Relaxed structures from a DFT study of interstitial Cr in CdSe (P63mc)

They can include metastable forms and reference structures, such as a clean host or a free molecule. Learned potentials proposed many of the starting structures, and made any amorphous part.

A periodic cell (Cd24CrSe24, charge +2, atomic moments summing to 3.4 μB), relaxed in r2SCAN+rVV10:
49
Lattice="8.6326 0 -7.0431 -4.3163 7.476 -7.0431 4.3163 7.476 7.0431" pbc="T T T"
Cr 4.386 7.404 -13.07
Cd 4.396 4.908 -10.492
Se 4.356 4.98 -7.887
Se 2.005 8.724 -7.881
Se 6.474 8.811 -7.894
Cd 8.459 2.763 -7.182
Cd -1.755 6.053 -7.101
Cd 4.237 2.495 -6.978
Cd 2.246 6.264 -6.994
Cd 6.449 6.322 -7.03
Cd 4.225 9.861 -7.03
Cd 8.606 10.103 -6.999
Se 6.703 13.809 -4.572
Se 8.636 2.225 -4.533
Se -2.128 6.243 -4.44
Se 6.48 6.161 -4.406
Se 2.184 6.295 -4.373
Se 4.384 9.942 -4.408
Se 8.614 9.952 -4.378
Se 4.226 2.497 -4.331
Se 0.052 10.067 -4.291
Cd 4.436 12.441 -3.656
Cd 8.638 4.886 -3.647
Cd 0.07 4.981 -3.561
Cd 6.362 1.283 -3.452
Cd 4.301 4.996 -3.482
Cd 6.501 8.645 -3.498
Cd -2.027 8.73 -3.456
Cd 10.759 8.695 -3.536
Cd 2.208 8.774 -3.465
Cd 2.103 1.235 -3.394
Cd 0.092 12.563 -3.415
Se 8.45 4.829 -0.996
Se 4.583 12.33 -1.009
Se 0.006 5.177 -0.923
Se 6.481 8.648 -0.863
Se 10.72 8.731 -0.868
Se 4.236 4.947 -0.843
Se 2.11 8.814 -0.828
Se 1.961 1.143 -0.678
Se 0.03 12.71 -0.696
Cd 10.467 6.174 -0.196
Cd 6.391 6.178 0.029
Cd 4.346 9.88 0.037
Cd 4.178 2.499 0.124
Cd 2.189 6.326 0.052
Se 2.187 6.174 2.698
Se 6.578 6.256 2.683
Se 4.301 9.951 2.687

A periodic cell (Cd24CrSe24, charge +1, atomic moments summing to 4.1 μB), relaxed in r2SCAN+rVV10:
49
Lattice="8.6326 0 -7.0431 -4.3163 7.476 -7.0431 4.3163 7.476 7.0431" pbc="T T T"
Cr 4.389 7.396 -12.978
Se 4.329 4.967 -7.892
Se 2.086 8.721 -7.884
Se 6.468 8.76 -7.898
Cd 2.208 6.248 -7.003
Cd 6.438 6.275 -7.022
Cd 4.271 9.909 -7.017
Cd 8.615 10.027 -7.024
Se 8.636 2.386 -4.46
Se 6.569 13.765 -4.469
Se 4.284 2.512 -4.365
Se 6.474 6.204 -4.392
Se -2.178 6.257 -4.424
Se 2.167 6.273 -4.376
Se 0.038 10.02 -4.352
Se 4.36 9.962 -4.389
Se 8.633 9.952 -4.385
Cd 8.638 4.934 -3.598
Cd 0.025 4.998 -3.553
Cd 4.381 12.471 -3.606
Cd 2.152 1.257 -3.456
Cd 6.415 1.288 -3.46
Cd 4.307 5.002 -3.492
Cd 6.495 8.687 -3.498
Cd 10.787 8.712 -3.512
Cd -2.08 8.761 -3.475
Cd 2.193 8.758 -3.487
Cd 8.645 12.4 -3.467
Cd 0.047 12.503 -3.453
Se 4.485 12.364 -0.95
Se 8.498 4.89 -0.943
Se 4.261 4.967 -0.854
Se -0.012 5.109 -0.908
Se 6.485 8.679 -0.861
Se 10.776 8.71 -0.854
Se 2.081 1.193 -0.794
Se 2.134 8.765 -0.847
Se 0.009 12.565 -0.784
Cd -0.057 2.668 -0.104
Cd 10.576 6.156 -0.117
Cd 2.414 13.569 -0.071
Cd 6.406 6.205 0.031
Cd 2.167 6.281 0.04
Cd 4.336 9.901 0.033
Cd 8.609 9.951 0.038
Cd 4.237 2.492 0.051
Se 2.177 6.21 2.683
Se 6.515 6.253 2.673
Se 4.314 9.971 2.678
